Calculations on HfVN2(11-20) [P-6m2] (7.1 Å film) with PET-OMat-S (machine-learned potential) yield a surface energy of 1.4 J/m^2.
Calculations on ordered W0.5Mo0.5Si2(110) [C2/m] (5.9 Å film) with AM05 yield an electron work function of 4.8 eV.
Calculations on β-germanium(IV) nitride(0001) (7.7 Å film) with DFT (PBE) yield a theoretical direct band gap of 0.858 eV.
With LAK, we obtain for Hf2N2O [C2/c] a theoretical bandgap energy of 2.8 eV.
Calculations on an atomically thin sheet of Sb3GaSeS3Te2 [Cm] (1 layer) with r2SCAN+D3(BJ) yield an average nearest-neighbour interatomic distance of 2.619 Å, a geometric thickness (center to center of the outermost atoms) of 6.555 Å, a length of lattice vector a of 3.922 Å and a cell length b of 7.248 Å.
With DFT (PBE), we obtain for MoSiC2 [P3m1] an average DOS within approximately ±0.4 eV of the Fermi level of 0.414 states/eV per atom.
With DFT-LDA, we obtain for an atomically thin sheet of boron nitride (BN) [P-6m2] (2 layers) (remark: doubtful) a valence band maximum below the vacuum level of 6.1 eV.
Calculations on Cu3Ti-type Cu3Sn(100) (8.5 Å film) with DFT-LDA yield an average DOS within approximately ±0.2 eV of the Fermi level of 0.320 states/eV per atom.
Calculations on the (100) surface of Ga2AlAs2Sb [I-4m2] (8.4 Å film) with PBE+D3(BJ) yield a valence band maximum below the vacuum level of 4.8 eV.
With DFT (r2SCAN), we obtain for a neutral S vacancy (site 3 of 3) in Pb4SnS5 [Immm] (30-atom cell, from the pure elements) a ΔEf of 2.3 eV.
With DFT (PBEsol), we obtain for the (100) surface of RuB2 [Pmmn] (5.7 Å film) an average DOS within approximately ±0.2 eV of the Fermi level of 0.363 states/eV per atom.
With DFT (PBE), we obtain for ordered Hf0.5Zr0.5Se2(11-20) [R-3m] (7.4 Å film) an electron work function of 4.7 eV.
With SevenNet-l3i5 (machine-learned potential), we obtain for Mn substituting for Au in Au [Im-3m] (1 in 32) a substitution energy E_sub of -0.1 eV.
With PBE0@PBE, we obtain for InGaAlAs3 [Imm2] a theoretical direct band gap of 1.805 eV.
Calculations on chalcopyrite AGS(110) (4.0 Å film) with PBE+D3(BJ) (remark: doubtful: it includes the strain energy of another functional's geometry) yield a surface energy of 0.5 J/m^2.
Calculations on iron orthotantalate (FeTaO4) [P2_1/c] with DFT (r2SCAN) (remark: not the ground state) yield an enthalpy of formation of -2.5 eV atom⁻¹.
Calculations on O at the N position in TiTaCN [R3m] (25% O) with DFT (PBEsol) yield an average DOS within approximately ±0.4 eV of the Fermi level of 0.320 states/eV per atom.
Calculations on SnGe2SeTe2(010) [Cm] (6.3 Å film) with PW91 (remark: doubtful: it includes the strain energy of another functional's geometry) yield a surface energy of 0.3 J/m^2.
With DFT (r2SCAN), we obtain for a neutral Cu-on-P antisite in SrCuP [P63/mmc] (24-atom cell) (remark: doubtful) an average DOS within approximately ±0.4 eV of the Fermi level of 0.209 states/eV per atom.
Calculations on Ta at the Nb position (4-fold site) in Nb3Ga2 [P4/mbm] (1 in 18) with revTPSS yield an average DOS within approximately ±0.4 eV of the Fermi level of 0.417 states/eV per atom.
Calculations on the (001) surface of FeB-type TiSi [Pnma] (12.4 Å film) with DFT (PBE) (remark: doubtful: it includes the strain energy of another functional's geometry) yield a surface energy of 2.4 J/m^2.
Calculations on Br at the Te position (site 5 of 5) in ordered Mg0.2Zn0.8Te [Cm] (1 in 15) with DFT (PBEsol) (remark: doubtful) yield a substitution energy E_sub of 0.7 eV.
With DFT (PBE), we obtain for ordered Ge1.5Si1.5C [P3m1] an average DOS within approximately ±0.4 eV of the Fermi level of 0.148 states/eV per atom.
Calculations on NiAs-type CrSb [P63/mmc] with DFT (PBE) yield a volume per atom of 20 Å³ per atom. As measured, it has a volume of 19.88 Å³/atom (diffraction).